Calculated properties

PBE+D3(BJ) gives WMoO4 [P-6m2] (remark: without LO-TO splitting) a maximum zone-center phonon frequency (no LO-TO splitting) of 719 cm^-1.

WC gives InGaSb2 [P3m1] (+2% biaxial strain in the (0001) plane, other dimensions held) (remark: without LO-TO splitting) a maximum zone-center phonon frequency (no LO-TO splitting) of 197 cm^-1.

rigid-ion Morse (force field) gives LiCu3Al4O8 [C2] (remark: without LO-TO splitting) a maximum zone-center phonon frequency (no LO-TO splitting) of 890 cm^-1.

PBEsol predicts that Hg6 S2 Se1 Te3 [P31m] (remark: without LO-TO splitting) has a maximum zone-center phonon frequency (no LO-TO splitting) of 249 cm^-1.

r2SCAN+D3(BJ) gives carobbiite (KF) (+2.4% (001) biaxial strain) (remark: without LO-TO splitting) a maximum zone-center phonon frequency (no LO-TO splitting) of 222 cm^-1. When unstrained KF (Fm-3m) is measured, the highest zone-centre phonon is 185.8 cm⁻¹.

GFN1-xTB (tight binding) predicts that Al1 Ga4 In1 P6 [P3m1] (remark: without LO-TO splitting) has a maximum zone-center phonon frequency (no LO-TO splitting) of 382 cm^-1.

PBE predicts that Mg1 N2 Si1 [R3m] (remark: without LO-TO splitting) has a maximum zone-center phonon frequency (no LO-TO splitting) of 1031 cm^-1. When Mg1 N2 Si1 (wurtzite-derived orthorhombic, Pna21) is measured, the highest zone-centre phonon is 1026 cm⁻¹ (powder, Raman).

PBE predicts that HP3-SiS2 (remark: without LO-TO splitting) has a maximum zone-center phonon frequency (no LO-TO splitting) of 526 cm^-1. As measured, SiS2 (bulk chain structure of edge-sharing tetrahedra, Ibam) has a highest zone-centre phonon of 630 cm⁻¹ (Raman).

PBEsol gives CsCaI2Br [Pmmm] (+1% biaxial strain in the (001) plane) (remark: without LO-TO splitting) a maximum zone-center phonon frequency (no LO-TO splitting) of 210 cm^-1.

SevenNet-0 (machine-learned potential) gives Fe4 La1 Sc1 [F-43m] (remark: without LO-TO splitting) a maximum zone-center phonon frequency (no LO-TO splitting) of 199 cm^-1.

PET-OMAD-S (machine-learned potential) predicts that Be1 Cd2 S2 Se1 [Imm2] (remark: without LO-TO splitting) has a maximum zone-center phonon frequency (no LO-TO splitting) of 501 cm^-1.

PET-OMat-S (machine-learned potential) predicts that Hf3 N8 Nb5 [Pmm2] (remark: without LO-TO splitting) has a maximum zone-center phonon frequency (no LO-TO splitting) of 640 cm^-1.